First-principles data

PBEsol gives trigonal Hg₄Cd₄Te₇Se (space group P3m1, trigonal) (biaxial ε∥ = +0.8%, (101̄0) plane) a unit-cell parameter c of 7.536 Å, a ρ_calc of 6.802 g/cc, an average distance from each atom to its closest neighbor of 2.770 Å, a shortest Se–X distance (X in the first shell) of 2.676 Å, a longest Se bond length in the first coordination shell of 2.694 Å and an ε⊥ (normal to the (101̄0) plane) of -0.887 %.
PBE gives TaNbC2 (space group P-6m2) (+3% uniaxial strain along [11-20]) a unit-cell parameter c of 4.432 Å, a ρ_calc of 9.350 g/cc, an average distance from each atom to its closest neighbor of 2.139 Å, a shortest Nb–X distance (X in the first shell) of 2.140 Å, a longest Nb bond length in the first coordination shell of 2.216 Å and an average Poisson strain of -1.367 %.
Experimentally, unstrained Pd2LaSb2 (P4/nmm) has a = 4.568, c = 10.266 Å (polycrystal). r²SCAN gives tetragonal Pd₂LaSb₂ (space group P4/nmm, tetragonal) (biaxial ε∥ = +0.5%, (100) plane) a unit-cell parameter c of 10.47 Å, a ρ_calc of 8.581 g/cc, an average distance from each atom to its closest neighbor of 2.802 Å, a shortest Sb–X distance (X in the first shell) of 2.610 Å, a longest Sb bond length in the first coordination shell of 2.700 Å and an ε⊥ (normal to the (100) plane) of -0.701 %.
PBEsol gives rhombohedral NiCo₃Si₄ (space group R3, rhombohedral) (uniaxial strain ε = -1.5% along [11̄00]) a unit-cell parameter c of 7.681 Å, a ρ_calc of 6.815 g/cc, an average distance from each atom to its closest neighbor of 2.297 Å, a shortest Si–X distance (X in the first shell) of 2.274 Å, a longest Si bond length in the first coordination shell of 2.759 Å and an average Poisson strain of 0.432 %.
PBE gives In3GaAs2Sb2 (space group R3m) (-1% uniaxial strain along [11-20]) a unit-cell parameter c of 43.83 Å, a ρ_calc of 5.357 g/cc, an average distance from each atom to its closest neighbor of 2.687 Å, a shortest Ga–X distance (X in the first shell) of 2.685 Å, a longest Ga bond length in the first coordination shell of 2.719 Å and an average Poisson strain of 0.272 %.
PBE gives TaTiN (space group P4/nmm) (+1% biaxial strain in the (100) plane) a unit-cell parameter c of 8.154 Å, a ρ_calc of 10.42 g/cc, an average distance from each atom to its closest neighbor of 2.224 Å, a shortest Ti–X distance (X in the first shell) of 2.266 Å and a longest Ti bond length in the first coordination shell of 2.266 Å.
PBE predicts that rhombohedral GaInSc₂O₆ (space group R3, rhombohedral) (biaxial ε∥ = -2.25%, (101̄0) plane) has a unit-cell parameter c of 14.00 Å, a ρ_calc of 5.363 g/cc, an average distance from each atom to its closest neighbor of 2.018 Å, a shortest Ga–X distance (X in the first shell) of 1.949 Å, a longest Ga bond length in the first coordination shell of 2.138 Å and an ε⊥ (normal to the (101̄0) plane) of 2.100 %.
PBE predicts that trigonal Bi₃Ga₂In (space group P3m1, trigonal) (biaxial ε∥ = +0.75%, (101̄0) plane) has a unit-cell parameter c of 11.54 Å, a ρ_calc of 6.779 g/cc, an average distance from each atom to its closest neighbor of 2.829 Å, a shortest Bi–X distance (X in the first shell) of 2.802 Å, a longest Bi bond length in the first coordination shell of 2.966 Å and an ε⊥ (normal to the (101̄0) plane) of -0.607 %.
PBEsol predicts that rhombohedral PtFe₂ (space group R32, rhombohedral) (remark: doubtful) has a unit-cell parameter c of 12.88 Å.
r²SCAN predicts that hexagonal SnCu₃ (space group P6₃/mmc, hexagonal) (uniaxial strain ε = -1.5% along [11̄00]) (remark: doubtful: the k-mesh, or the interpolation on it, may be too coarse) has a unit-cell parameter c of 4.250 Å.
PBEsol gives tetragonal Al₂NiCo (space group P4/mmm, tetragonal) (biaxial ε∥ = +2.4%, (100) plane) a unit-cell parameter c of 5.893 Å, a ρ_calc of 6.049 g/cc, an average distance from each atom to its closest neighbor of 2.476 Å, a shortest Co–X distance (X in the first shell) of 2.468 Å, a longest Co bond length in the first coordination shell of 2.468 Å and an ε⊥ (normal to the (100) plane) of -2.336 %.
Experiment gives unstrained CuSr2O2Br2 (I4/mmm) a = 3.991, c = 17.136 Å (single crystal, single-crystal X-ray diffraction). PBE+D3(BJ) gives tetragonal CuSr₂O₂Br₂ (space group I4/mmm, tetragonal) (biaxial ε∥ = +1.2%, (100) plane) a unit-cell parameter c of 17.24 Å, a ρ_calc of 5.162 g/cc, an average distance from each atom to its closest neighbor of 2.480 Å, a shortest Sr–X distance (X in the first shell) of 2.603 Å, a longest Sr bond length in the first coordination shell of 2.633 Å and an ε⊥ (normal to the (100) plane) of -0.716 %.
PBEsol gives Li8HfO6 (space group R-3) (+1.2% biaxial strain in the (11-20) plane) a unit-cell parameter c of 15.54 Å, a ρ_calc of 4.107 g/cc, an average distance from each atom to its closest neighbor of 1.932 Å, a shortest O–X distance (X in the first shell) of 1.869 Å, a longest O bond length in the first coordination shell of 2.436 Å and an ε⊥ (normal to the (112̄0) plane) of -0.761 %.
LDA predicts that trigonal GaInAsSb (space group P3m1, trigonal) (biaxial ε∥ = +0.8%, (101̄0) plane) has a unit-cell parameter c of 7.118 Å, a ρ_calc of 5.687 g/cc, an average distance from each atom to its closest neighbor of 2.585 Å, a shortest In–X distance (X in the first shell) of 2.615 Å, a longest In bond length in the first coordination shell of 2.711 Å and an ε⊥ (normal to the (101̄0) plane) of -0.651 %.
Experimentally, unstrained PtCoO2 (delafossite, R-3m) has a = 2.823, c = 17.808 Å (hexagonal setting, powder XRD). PBEsol predicts that PtCoO2 (space group R-3m) (+1.5% biaxial strain in the (11-20) plane) has a unit-cell parameter c of 17.97 Å, a ρ_calc of 11.58 g/cc, an average distance from each atom to its closest neighbor of 1.923 Å, a shortest Pt–X distance (X in the first shell) of 2.012 Å, a longest Pt bond length in the first coordination shell of 2.012 Å and an ε⊥ (normal to the (112̄0) plane) of -1.221 %.
PBE predicts that rhombohedral Pb₄SeTe₃ (space group R3̄m, rhombohedral) (uniaxial strain ε = +1.5% along [112̄0]) has a unit-cell parameter c of 44.58 Å, a ρ_calc of 7.858 g/cc, an average distance from each atom to its closest neighbor of 3.216 Å, a shortest Pb–X distance (X in the first shell) of 3.131 Å, a longest Pb bond length in the first coordination shell of 3.283 Å and an average Poisson strain of -0.456 %.
PBE predicts that rhombohedral HfFe₂BaO₆ (space group R3, rhombohedral) (biaxial ε∥ = +1%, (101̄0) plane) has a unit-cell parameter c of 14.70 Å, a ρ_calc of 6.759 g/cc, an average distance from each atom to its closest neighbor of 2.030 Å, a shortest O–X distance (X in the first shell) of 1.919 Å, a longest O bond length in the first coordination shell of 2.338 Å and an ε⊥ (normal to the (101̄0) plane) of -0.647 %.
PBEsol predicts that rhombohedral NiCoRu₂ (space group R3̄m, rhombohedral) (biaxial ε∥ = -2.4%, (112̄0) plane) has a unit-cell parameter c of 24.24 Å, a ρ_calc of 11.45 g/cc, an average distance from each atom to its closest neighbor of 2.482 Å, a shortest Co–X distance (X in the first shell) of 2.474 Å, a longest Co bond length in the first coordination shell of 2.629 Å and an ε⊥ (normal to the (112̄0) plane) of 1.722 %.
Experimentally, unstrained Nb4N5 (I4/m) has a = 6.853, c = 4.27 Å (powder). PBE gives tetragonal Nb₄N₅ (space group I4/m, tetragonal) (biaxial ε∥ = -4.5%, (100) plane) a unit-cell parameter c of 4.098 Å, a ρ_calc of 7.661 g/cc, an average distance from each atom to its closest neighbor of 2.049 Å, a shortest N–X distance (X in the first shell) of 2.031 Å, a longest N bond length in the first coordination shell of 2.273 Å and an ε⊥ (normal to the (100) plane) of 3.003 %.
PBEsol predicts that rhombohedral Co₃RuSi₄ (space group R3, rhombohedral) (biaxial ε∥ = +4.5%, (101̄0) plane) has a unit-cell parameter c of 8.148 Å, a ρ_calc of 6.823 g/cc, an average distance from each atom to its closest neighbor of 2.316 Å, a shortest Ru–X distance (X in the first shell) of 2.341 Å, a longest Ru bond length in the first coordination shell of 2.908 Å and an ε⊥ (normal to the (101̄0) plane) of -3.234 %.
PBE gives tetragonal titanium orthosilicate (space group I4₁md, tetragonal) (biaxial ε∥ = -0.75%, (100) plane) a unit-cell parameter c of 5.703 Å, a ρ_calc of 4.191 g/cc, an average distance from each atom to its closest neighbor of 1.797 Å, a shortest O–X distance (X in the first shell) of 1.742 Å, a longest O bond length in the first coordination shell of 1.974 Å and an ε⊥ (normal to the (100) plane) of 0.355 %.
PBEsol gives tetragonal NbTa₃C₄ (space group I4/mmm, tetragonal) (uniaxial strain ε = -0.75% along [100]) a unit-cell parameter c of 8.906 Å, a ρ_calc of 13.02 g/cc, an average distance from each atom to its closest neighbor of 2.203 Å, a shortest Nb–X distance (X in the first shell) of 2.203 Å, a longest Nb bond length in the first coordination shell of 2.238 Å and an average Poisson strain of 0.094 %.
PBE gives tetragonal Ti₃SrBa₂O₉ (space group P4mm, tetragonal) (biaxial ε∥ = +1.5%, (100) plane) a unit-cell parameter c of 12.63 Å, a ρ_calc of 5.383 g/cc, an average distance from each atom to its closest neighbor of 2.082 Å, a shortest Sr–X distance (X in the first shell) of 2.672 Å, a longest Sr bond length in the first coordination shell of 3.007 Å and an ε⊥ (normal to the (100) plane) of -1.023 %.
When unstrained Ba2CaWO6 (I4/m) is measured, a = 5.93, c = 8.397 Å (diffraction). r²SCAN gives tetragonal barium calcium tungstate (space group I4/m, tetragonal) (biaxial ε∥ = -1.5%, (110) plane) a unit-cell parameter c of 8.337 Å, a ρ_calc of 6.759 g/cc, an average distance from each atom to its closest neighbor of 2.130 Å, a shortest Ca–X distance (X in the first shell) of 2.248 Å, a longest Ca bond length in the first coordination shell of 2.323 Å and an ε⊥ (normal to the (110) plane) of 0.938 %.
PBE predicts that tetragonal MnNiCo₂ (space group I4/mmm, tetragonal) (remark: doubtful) has a unit-cell parameter c of 7.357 Å.
PBE predicts that tetragonal Pb₃NiP₄ (space group I4̄2m, tetragonal) (biaxial ε∥ = +2%, (100) plane) has a unit-cell parameter c of 12.15 Å, a ρ_calc of 6.291 g/cc, an average distance from each atom to its closest neighbor of 2.398 Å, a shortest Pb–X distance (X in the first shell) of 2.727 Å, a longest Pb bond length in the first coordination shell of 2.756 Å and an ε⊥ (normal to the (100) plane) of -2.423 %.
PBEsol gives rhombohedral In₂Sc₂YN₅ (space group R3̄m, rhombohedral) (biaxial ε∥ = +1%, (112̄0) plane) a unit-cell parameter c of 39.69 Å, a ρ_calc of 6.369 g/cc, an average distance from each atom to its closest neighbor of 2.301 Å, a shortest N–X distance (X in the first shell) of 2.260 Å, a longest N bond length in the first coordination shell of 2.361 Å and an ε⊥ (normal to the (112̄0) plane) of -0.564 %.
PBE predicts that tetragonal NbZrSrBaO₆ (space group P4mm, tetragonal) (biaxial ε∥ = +1.2%, (100) plane) has a unit-cell parameter c of 8.412 Å, a ρ_calc of 5.762 g/cc, an average distance from each atom to its closest neighbor of 2.234 Å, a shortest Sr–X distance (X in the first shell) of 2.889 Å, a longest Sr bond length in the first coordination shell of 2.942 Å and an ε⊥ (normal to the (100) plane) of -0.656 %.
PBEsol predicts that tetragonal InTi (space group P4/mmm, tetragonal) (uniaxial strain ε = +0.75% along [100]) has a unit-cell parameter c of 4.173 Å, a ρ_calc of 7.351 g/cc, an average distance from each atom to its closest neighbor of 2.956 Å, a shortest In–X distance (X in the first shell) of 2.956 Å, a longest In bond length in the first coordination shell of 2.980 Å and an average Poisson strain of -0.204 %.
PBE predicts that Hf3ZrO8 (space group P-4m2) (-1.5% biaxial strain in the (100) plane) has a unit-cell parameter c of 10.34 Å, a ρ_calc of 9.341 g/cc, an average distance from each atom to its closest neighbor of 2.075 Å, a shortest O–X distance (X in the first shell) of 2.065 Å, a longest O bond length in the first coordination shell of 2.096 Å and an ε⊥ (normal to the (100) plane) of 1.204 %.
PBE predicts that rhombohedral PbSrCl₄ (space group R3̄m, rhombohedral) (uniaxial strain ε = +3% along [112̄0]) has a unit-cell parameter c of 24.05 Å, a ρ_calc of 4.103 g/cc, an average distance from each atom to its closest neighbor of 3.023 Å, a shortest Cl–X distance (X in the first shell) of 3.019 Å, a longest Cl bond length in the first coordination shell of 3.101 Å and an average Poisson strain of -1.069 %.
PBEsol predicts that rhombohedral FeRuTi₂O₆ (space group R3, rhombohedral) (uniaxial strain ε = -1.5% along [112̄0]) has a unit-cell parameter c of 14.54 Å, a ρ_calc of 6.066 g/cc, an average distance from each atom to its closest neighbor of 1.931 Å, a shortest Ru–X distance (X in the first shell) of 2.028 Å, a longest Ru bond length in the first coordination shell of 2.088 Å and an average Poisson strain of 0.635 %.